| formula | symmetry | functional | remark | longitudinal sound speed in the polycrystalline material [km/s] | aggregate shear-wave velocity V_S [km/s] | θ_D^el [K] | experiment |
|---|---|---|---|---|---|---|---|
| MgS | F-43m | PBEsol0 | - | 6.506 | 3.087 | 367.7 | - |
| Ba2MgSeO6 | Fm-3m | SevenNet-l3i5 (machine-learned potential) | - | 5.979 | 3.436 | 480.9 | - |
| ZnBe₃TeS₃ | R3m, rhombohedral | r²SCAN | - | 6.293 | 3.666 | 465.1 | - |
| ZnMn₂C | R3̄m, rhombohedral | PBEsol | - | 6.111 | 3.347 | 505.1 | - |
| TiWHf₂O₈ | Cmm2, orthorhombic | PBEsol | - | 6.518 | 3.376 | 496.2 | - |
| BaAlInPo4 | I222 | PBEsol | - | 2.434 | 1.397 | 138.3 | - |
| AlIrMn₂ | F4̄3m, cubic | MACE-MPA-0 (machine-learned potential) | - | 4.811 | 2.522 | 354.3 | - |
| Zn₃Pd₄Mn | Pmmm, orthorhombic | r²SCAN | - | 4.843 | 2.422 | 334.1 | - |
| ScFeAl2 | P4/mmm | PBEsol | doubtful: it relaxed to a cell whose proportions differ from the given one's by over 8% | 7.158 | 4.230 | 566.6 | - |
| Zr2TiPt4Si4 | Immm | PBEsol | - | 5.443 | 2.891 | 383.3 | - |
| B2 CoAl | Pm-3m | EAM (force field) | - | 5.613 | 2.358 | 337.0 | Debye temperature = 630 K (calorimetric, adiabatic low-temperature calorimetry) |
| V2MoCr | Fm-3m | MACE-MPA-0 (machine-learned potential) | - | 6.618 | 2.968 | 418.7 | - |
| Bi₂Pd₄InSb | Imm2, orthorhombic | PBEsol | - | 3.688 | 1.570 | 191.7 | - |
| Ga₂AlIn₃As₃Sb₃ | P31m, trigonal | GAM | - | 3.901 | 2.302 | 241.3 | - |
| Sc₆Mg₂O | Fm3̄m, cubic | MACE-MPA-0 (machine-learned potential) | - | 6.215 | 3.279 | 394.9 | - |
| ordered BaMg₀.₂₅Cd₀.₇₅ | Im3̄m, cubic | HSE06 | - | 2.777 | 1.709 | 164.3 | - |